Calculated properties

Crystal; Space group; Theory; Average volume per atom [A^3/atom]; experimental value
Li2SiO3; Cmc21; r²SCAN0; 10; volume 9.84 Å³/atom (diffraction)